Compound, Space group, System, Theory, Result, lab value
LiZn2InTe4, I-42m, -, r2SCAN+rVV10, shear modulus 17 GPa; Young's modulus 45 GPa, -
YHf2N2, "Immm, no. 71", -, "the Boltzmann equation for a metal (on r2SCAN's electron-phonon coupling, with PBEsol's spin-orbit correction)", "mean free path of electrons at 300 K in r2SCAN, with any correction for spin-orbit coupling 5.3 nm; phonon-limited resistivity at 300 K in r2SCAN, with any correction for spin-orbit coupling 34.08 μΩ cm; resistivity at 300 K of a square wire 8 nm wide in r2SCAN, with any correction for spin-orbit coupling 36.1 μΩ cm; Drude lifetime of the electrons at 300 K in r2SCAN, with any correction for spin-orbit coupling 8.6 fs; ratio of the highest to the lowest resistivity by direction 1.91; phonon-limited resistivity at 300 K along the best direction 24.91 μΩ cm", -
CaMoO3, Pnma, -, r2SCAN+U, calculated Kane energy of the transition across the least direct gap 0.00 eV; calculated height of the onset of absorption above the band gap 0.22 eV; birefringence at 589 nm 0.358; refractive index at 589 nm 1.51, -
Sr2OTe, P4/nmm, -, HSE06 hybrid DFT, calculated band gap 2.8 eV, -
MgBeSi2P4, "I-4, no. 82", -, phonons at Γ and the response to a field (r2SCAN), "static permittivity, as AMSET was given it 10.2; polar phonon's effective energy 61 meV", -
YCu4P2, "C2/c, no. 15", spin polarization neglected, r2SCAN meta-GGA, volume 14 Å³/atom, -
Nb4CoSi, "I422, no. 97", -, r2SCAN meta-GGA, net magnetic moment 0.0 μB/atom, -
NaAlTe2, "I4/mcm, no. 140", -, r2SCAN+rVV10, net magnetic moment 0.0 μB/atom, -
SrLa2Te4, I-42d, -, AMSET (on HSE06's bands), mobility of electrons in the photodiode 45.7 cm²/(V s); mobility of holes in the photodiode 36.2 cm²/(V s), -
TlYTe2, R-3m, -, HSE06 hybrid DFT, calculated band gap 1.0 eV, -
Tb7NiI12, "R-3, no. 148", (21-31) face, r2SCAN meta-GGA, surface energy 0.2 J/m2, -
NaCaBiF6, "P3, no. 143", -, r2SCAN meta-GGA, density 5.56 g/cm³; energy above competing phases -4 meV/atom; cohesive energy 4.45 eV/atom, -
Li2ZnSiTe4, "I-4, no. 82", -, r2SCAN+rVV10, density 4.45 g/cm³; energy above competing phases 3 meV/atom; cohesive energy 3.08 eV/atom, -
Rb3Se5, P1, -, r2SCAN meta-GGA, volume 37 Å³/atom, -
Au2(SeO3)2(SeO4), "Cmc2_1, no. 36", -, the Bethe-Salpeter equation (on r2SCAN's bands), binding energy of the lowest singlet exciton by the Bethe-Salpeter equation 1.010 eV; height of the lowest singlet exciton above the lowest triplet 268.8 meV; separation of the lowest singlet from the first that isn't dark 492 meV, -
Hg2In5Te2, "Cmce, no. 64", (112) face, r2SCAN+rVV10, surface energy 0.5 J/m2, -
CaGe2O5, "Cmce, no. 64", -, r2SCAN meta-GGA, net magnetic moment 0.0 μB/atom, -
MoB3, "R-3m, no. 166", -, r2SCAN meta-GGA, volume 9 Å³/atom, -
O3-type NaCrS2, R-3m, -, r2SCAN meta-GGA, volume 18 Å³/atom, "volume 17.77 Å³/atom (300 K, diffraction)"
SmMg2H7, P41212, -, "derived from HSE06+D3, and from the Bethe-Salpeter equation (on r2SCAN's bands, from G0W0's gap), with any spin-orbit correction", "photon energy of the first bright exciton, with its try's spin-orbit shift 4.10 eV", -
Na3Cu2FeO6, "C2/m, no. 12", -, r2SCAN+U with independent particles and r2SCAN+U's gap, spread of the onset of absorption between polarisations 0.33 eV; electronic permittivity by independent particles 6.78; absorption coefficient at 589 nm 24.85 per μm; limiting solar efficiency of a film 30 nm thick 7.5 %, -
Ba3SnO5, "I4/mcm, no. 140", -, HSE06 hybrid DFT, calculated least direct gap 2.90 eV, -
KLaTe2, "R-3m, no. 166", -, r2SCAN meta-GGA, shear modulus 16 GPa; Young's modulus 40 GPa, -
Gd3WO6(BO3), "P6_3, no. 173", (11-21) face, r2SCAN meta-GGA, surface energy 1.1 J/m2, -